{"formula": "In4Ga2PAs5", "sg": "C2, No. 5", "case": "-0.75% biaxial strain in the (001) plane", "xc": "PBEsol", "cell volume per atom [Å^3/atom]": 25.6}
{"formula": "Ir7Ni", "sg": "C2/m, No. 12", "xc": "GFN1-xTB (tight binding)", "softest optical mode frequency at q = 0 (negative if unstable) [1/cm]": 59.39}
{"formula": "FePdSi4", "sg": "R-3m", "case": "-1.5% biaxial strain in the (0001) plane", "xc": "r²SCAN+rVV10", "average DOS within approximately ±0.2 eV of the Fermi level [states/eV per atom]": 0.280}
{"formula": "TaNbCN", "sg": "Pm, No. 6", "case": "-1.5% uniaxial strain along [100]", "xc": "r2SCAN", "distance from nitrogen to the furthest atom in its first coordination sphere [angstrom]": 2.159, "mean transverse normal strain [%]": 0.496}
{"formula": "Al5BN6", "sg": "P3m1, No. 156", "case": "at 5 GPa", "xc": "PBE0@PBE", "calculated energy gap [eV]": 6.46}
{"formula": "B20 RuGe", "sg": "P213", "case": "at 6 GPa", "xc": "r2SCAN", "calculated minimum direct band gap [eV]": 0.317, "lab value": "RuGe (B20 cubic, P213) at ambient pressure: band gap 0.15 eV (ceramic, electrical resistivity)"}
{"formula": "antiperovskite AlCo3C", "case": "on the lattice of MgCo3C", "xc": "PBEsol", "Voigt–Reuss–Hill shear modulus [GPa]": 112.0, "Young's modulus E in the Hill approximation [GPa]": 286.1, "c11 [GPa]": 428.2, "c12 [GPa]": 107.7, "c44 [GPa]": 87.76, "highest spin moment of any atom [μB]": 0.000}
{"formula": "PbZrO3", "sg": "Cmcm, No. 63", "case": "+0.8% uniaxial strain along [100]", "xc": "r2SCAN", "a [angstrom]": 8.275, "length of lattice vector b [angstrom]": 8.299, "cell parameter along the c axis [angstrom]": 8.292, "volumetric mass density [g/cc]": 8.082, "mean distance to the closest neighbouring atom [angstrom]": 2.194, "minimum first-shell distance around Pb [angstrom]": 2.493, "lab value": "unstrained PbZrO3 (Pbam): density 8.3 g/cm³"}
{"formula": "VNbO4", "sg": "Pmmm, No. 47", "case": "+1.5% biaxial strain in the (001) plane", "xc": "PBE", "distance from oxygen to the furthest atom in its first coordination sphere [angstrom]": 2.064, "ε_⊥ (normal to the (001) plane) [%]": -0.717}
{"formula": "CuSbF4", "sg": "Cmmm, No. 65", "case": "at 12 GPa", "xc": "RPBE", "remark": "doubtful", "average DOS within approximately ±0.2 eV of the Fermi level [states/eV per atom]": 0.562}
{"formula": "Fe2NCl", "sg": "C2", "xc": "PBEsol", "remark": "doubtful", "formation energy [eV atom⁻¹]": -0.03}
{"formula": "Li2AuBi", "sg": "F-43m, No. 216", "xc": "PBE", "formation energy [eV atom⁻¹]": -0.45}
{"formula": "Ag5CuSn2", "sg": "Pmm2, No. 25", "xc": "MACE-MPA-0 (machine-learned potential)", "remark": "without LO-TO splitting", "highest phonon wavenumber at q = 0 (without LO–TO splitting) [1/cm]": 142}
{"formula": "Co3NiGe4", "sg": "R3, No. 146", "case": "-1.6% biaxial strain in the (0001) plane", "xc": "PBEsol", "cell volume per atom [Å^3/atom]": 11.8}
{"formula": "In3GaS4", "sg": "Cmmm", "case": "on the lattice of In3GaSe4", "xc": "WC", "average DOS within approximately ±0.2 eV of the Fermi level [states/eV per atom]": 0.314}
{"formula": "Zr4CN3", "sg": "R-3m, No. 166", "case": "+0.75% biaxial strain in the (10-10) plane", "xc": "PET-OMAD-S (machine-learned potential)", "strain energy [meV per atom]": 1.787, "average in-plane normal stress (+ tensile, − compressive) [GPa]": 3.173}
{"formula": "γ''-FeN", "case": "at 12 GPa", "xc": "PBEsol", "remark": "doubtful", "calculated energy gap [eV]": 0.00}
{"formula": "dhcp Pd", "sg": "P6_3/mmc, No. 194", "case": "+2% biaxial strain in the (0001) plane", "xc": "PBE", "average DOS within approximately ±0.2 eV of the Fermi level [states/eV per atom]": 2.316, "mean Fermi velocity ⟨v_F⟩ [10⁵ m/s]": 2.100, "strain energy [meV per atom]": 9.060, "average in-plane normal stress (+ tensile, − compressive) [GPa]": 4.405}
{"formula": "BiSbS3", "sg": "R3m, No. 160", "case": "+3% uniaxial strain along [1-100]", "xc": "MACE-MPA-0+D3(BJ) (machine-learned potential)", "strain energy [meV per atom]": 3.380, "σ (uniaxial, tension positive) [GPa]": 1.469}
{"formula": "Li2TaNbS6", "sg": "R-3, No. 148", "case": "-1.5% uniaxial strain along [0001], other dimensions held", "xc": "SevenNet-0 (machine-learned potential)", "strain energy [meV per atom]": 1.661, "σ (uniaxial, tension positive) [GPa]": -1.866}
{"formula": "CoCd", "sg": "P-6m2", "case": "on the lattice of CoZn", "xc": "PBE", "average DOS within approximately ±0.2 eV of the Fermi level [states/eV per atom]": 1.144, "mean Fermi velocity ⟨v_F⟩ [10⁵ m/s]": 2.511, "spin polarization near E_F [%]": -55.21, "highest spin moment of any atom [μB]": 1.098}
{"formula": "ordered Ga0.5Al0.5Sb", "sg": "P3m1, No. 156", "xc": "PBEsol", "cell volume per atom [Å^3/atom]": 28.9}
{"formula": "CaLa2S4", "sg": "I-42d, No. 122", "xc": "PBEsol", "softest optical mode frequency at q = 0 (negative if unstable) [1/cm]": 91.76, "one-third of the trace of the high-frequency dielectric tensor": 7.863, "directionally averaged long-wavelength refractive index": 2.804, "extraordinary minus ordinary refractive index": 0.013, "lab value": "CaLa2S4 (I-43d): refractive index 2.6 (single crystal, long-wavelength electronic limit n_inf, extrapolated)"}
{"formula": "ZrVSiGe", "sg": "Pmm2, No. 25", "case": "+1.2% biaxial strain in the (001) plane", "xc": "PBE", "average DOS within approximately ±0.2 eV of the Fermi level [states/eV per atom]": 0.886, "strain energy [meV per atom]": 3.189, "average in-plane normal stress (+ tensile, − compressive) [GPa]": 2.442}